crystal	space group	functional	V/N [A^3/atom]	lab value
La2STe2	Cmc21	hybrid DFT (HSE06)	33.3	-
ZrNiGe	Pnma	DFT (r2SCAN)	15.5	-
URe3O12	Im-3m	GAM	14.5	-
CdHg2Zn2Se5	Imm2	PET-OMAD-S (machine-learned potential)	26.0	-
Hf2CuAuZn8	Immm	PET-OMAD-S (machine-learned potential)	15.0	-
Heusler TiFe2Sn	Fm-3m	mBEEF	13.3	volume 14.01 Å³/atom (diffraction)
LaInO3 (lanthanum indium oxide)	Imma	SevenNet-l3i5 (machine-learned potential)	14.6	LaInO3 (Pnma): volume 13.97 Å³/atom (295 K, diffraction)
NaC (disodium acetylide)	Immm	DFT (PBEsol)	17.5	volume 18.05 Å³/atom (diffraction)
GaAlSeS	P3m1	r²SCAN+D3(BJ)	23.1	-
Ni5Cu3Au	Imm2	EAM (force field)	11.8	-
TaPbS2	Cmcm	DFT (r2SCAN)	21.9	-
TaMoReS6	Cm	PET-OMAD-S+D3(BJ) (machine-learned potential)	16.5	-
Ti4Mo2CoNi	I4/mmm	EAM (force field)	15.5	-
Sb4Te4SeS3	P1	PET-OMAD-S+D3(BJ) (machine-learned potential)	25.6	-
Ta8Pt	I4/mmm	DFT (PBEsol)	17.3	-
Y2CdZnAs2O2	P-4m2	r²SCAN+D3(BJ)-ATM	17.9	-
MnCo5	P4/mmm	PET-OMat-S (machine-learned potential)	10.8	-
TaNbAu4	Cmmm	BEEF-vdW	17.8	-
Nb3WMo8	Immm	DFT (PBEsol)	15.8	-
Pt3PdNi2Si6	Pmm2	PET-OMat-S (machine-learned potential)	13.8	-
marrite (AgPbAsS3)	-	MACE-MPA-0 (machine-learned potential)	24.7	volume 22.90 Å³/atom (diffraction)
AlGeTe3	P-31m	r²SCAN+D3(BJ)	29.8	-
TaPd6Zn	P4/mmm	HISS	14.9	-
Ti3Nb3C2As2	Cm	DFT (r2SCAN)	14.2	-